Simulation summary

At the PBEsol level, NiSi in Pmmn, orthorhombic shows a V/N of 11.3 Å³ per atom. As measured, NiSi (Pnma) has a volume of 12.09 Å³/atom (diffraction).

At the PBE+D3(BJ) level, HfTiPtSe6 in P3m1 (+3% biaxial strain in the (0001) plane) shows a theoretical VBM–CBM gap of 0.00 eV.

At the PBE level, VNbN2 in P4/mmm shows a crystallographic density D_x of 7.163 g/cm³, an average nearest-neighbor distance of 2.143 angstrom, a cell length a of 3.049 angstrom, a lattice constant c of 4.286 angstrom and an avg. NN distance at the V site (6 neighbors) of 2.152 angstrom.

At the HSE06 level, Pb3Ti2SiO9 in P4/mmm, tetragonal shows a theoretical E_g^dir of 2.262 eV.

According to r2SCAN, SnSi2CGe2 in P3m1, trigonal has a formation energy of 0.56 eV/atom.

According to r2SCAN, ZrTi2NbSi8 in Pm (-1% uniaxial strain along [100]) has a V/N of 15.0 Å³ per atom.

At the MACE-MPA-0 (machine-learned potential) level, Mg2GeO2Se2 in Cm shows a formation energy of -1.47 eV/atom.

According to PBE, NaCl-type NaI has a conduction-band effective mass of 0.28 m₀.

According to B3LYP, Li2ClBr in P3m1, trigonal (under biaxial strain of +2% in the (0001) plane, other dimensions fixed) has a theoretical E_g^dir of 6.730 eV.

According to SevenNet-l3i5 (machine-learned potential), YScIn2N4 in I4/mmm, tetragonal has a V/N of 13.2 Å³ per atom.

According to PBE, HfTi2VO8 in Pmmm, orthorhombic (under uniaxial strain of -2% in the [001] direction) has a maximum distance from O to its first-shell neighbors of 2.055 angstrom and a mean transverse strain ε_trans of 0.274 %.

According to MACE-MPA-0 (machine-learned potential), L12 Pt3Ga has a polycrystalline P-wave velocity of 4.094 km/s, a transverse sound velocity v_t of the polycrystalline aggregate of 1.897 km/s and a Debye temperature Θ_D from the average sound velocity of 256.0 K.